Experimentally, SrTiO3 (Pm-3m) has a band gap of 3.25 eV (perovskite, ellipsometry). HSE gives SrTiO3 (No. 221) a calculated band gap with spin-orbit coupling of 3.32 eV.
In experiments on GaN (F-43m), the band gap is 3.23 eV (cubic, 300 K). HSE predicts that GaN (No. 216) has a calculated band gap with spin-orbit coupling of 3.03 eV.